First-principles data

With PET-OMAD-S (machine-learned potential), we obtain for tetragonal SrBe2PAs in I4mm an elastic constant C44 of 23.43 GPa, a Poisson's ratio (Hill average) of 0.306, a longitudinal speed of sound in a polycrystal of 5.321 km/s, a transverse speed of sound in a polycrystal of 2.814 km/s and an elastic Debye temperature of 363.3 K.

Calculations on orthorhombic gold copper silicide (Au4CuSi) in Cmmm with HSE yield a calculated band gap of 0.00 eV.

With MACE-MPA-0 (machine-learned potential), we obtain for tetragonal TiTa2Al2 intermetallic in P4/mbm a volume of 16.9 Å³ per atom.

As measured, BaF2 (Fm-3m) has a band gap of 10.5 eV. With r²SCAN, we obtain for hexagonal barium fluoride a calculated band gap of 6.65 eV.

Experiment gives W0.5Mo0.5Se2 (alloy, P63/mmc) a smallest direct gap of 1.56 eV (optical absorption at room temperature). With HSE06+D3, we obtain for monoclinic ordered W0.5Mo0.5Se2 in Cm a calculated smallest direct gap of 1.853 eV.

With PET-OMAD-S (machine-learned potential), we obtain for rhombohedral GeHfO3 in R3m a shear modulus (Hill average) of 48.47 GPa, a Young's modulus (Hill average) of 128.8 GPa, an elastic constant C11 of 245.8 GPa, an elastic constant C12 of 138.9 GPa, an elastic constant C13 of 78.79 GPa and an elastic constant C33 of 133.4 GPa.

Calculations on tetragonal magnesium cadmium zinc oxide (Mg2CdZnO4) in P-4m2 (uniaxially strained by -1% along [001]) with optPBE-vdW yield an energy relative to the unstrained cell of 0.215 meV/atom and a uniaxial stress, positive in tension of -0.450 GPa.

Calculations on cubic Cd3GeN in Pm-3m (keeping the Mg3GeN lattice) with WC yield a density of states within about 0.2 eV of the Fermi level of 0.400 states/eV per atom.

Calculations on orthorhombic cadmium mercury zinc telluride (CdHg2ZnTe4) in Amm2 with rev-vdW-DF2 yield an energy of mixing from Cd3ZnTe4 and Hg3ZnTe4 in the Amm2 structure of 1.509 meV/atom.

Calculations on monoclinic magnesium metastannate in P2_1/m ((001) biaxial strain, ε = +3%) with r2SCAN+D3(BJ) yield a lowest optical phonon at the zone centre (negative if imaginary) of 94.68 cm⁻¹.

Calculations on InGaAlP3 in P3m1 (+1.5% biaxial strain in the (0001) plane) with r²SCAN yield a volume of 22.6 Å³ per atom.

With PET-MAD-S 1.6 (machine-learned potential), we obtain for rhombohedral LuInC3N6 in R3 a bulk modulus of 46 GPa.